Simulation summary

ordered Mg₀.₅Zn₀.₅Al₂Te₄ (F4̄3m, #216) | DFT (PBEsol) (remark: doubtful) | static dielectric constant 15.4
K6ZnS4 (P63mc), +1.5% uniaxial strain along [11-20] | HSE06@PBE | calculated smallest direct gap 3.011 eV
η-W₄Co₂C | DFT (PBE) | formation energy -0.07 eV per atom
NbVS4 (P-6m2) | DFT-LDA | calculated band gap 0.00 eV
Rb2TaNbO6 (P4/mmm), on the lattice of K2TaNbO6 | DFT (PBEsol) | calculated band gap 1.56 eV
ordered AlP₀.₈As₀.₂ (Imm2, #44) | DFT (PBEsol) (remark: without LO-TO splitting) | highest zone-center phonon frequency 442 cm⁻¹
Be₂Cd₂HgSe₅ (P3m1, #156) | HSE06 hybrid DFT | calculated band gap 0.91 eV
nickel (Fm3̄m, #225) | DFT-LDA | net magnetic moment 0.58 μB per atom [experiment: saturation moment per atom = 0.605 μB (0 K, absolute saturation)]
ordered Ge₀.₁₂₅Si₀.₈₇₅ (Amm2, #38) | DFT (PBEsol) | longest distance from Ge to its first shell of neighbours 2.396 Å
ordered W₀.₅Mo₀.₅S₂ (P6̄m2, #187), biaxial ε_∥ = -3%, (0001) plane | DFT (PBEsol) | calculated smallest direct gap 1.932 eV [experiment: unstrained W0.5Mo0.5S2 (alloy, P63/mmc): smallest direct gap = 1.85 eV (photoluminescence)]
ordered In₀.₄Ga₀.₆Sb (R3m, #160), biaxial ε_∥ = -2%, (0001) plane | DFT (PBE) | lattice constant a 4.427 Å | lattice constant c 55.95 Å | density 5.496 g/cm³ | mean distance to the nearest neighbour 2.711 Å | shortest distance from Ga to its first shell of neighbours 2.684 Å | longest distance from Ga to its first shell of neighbours 2.705 Å
InGaS2 (P-6m2) | PBE+D3(BJ) (remark: without LO-TO splitting) | highest zone-center phonon frequency 332 cm⁻¹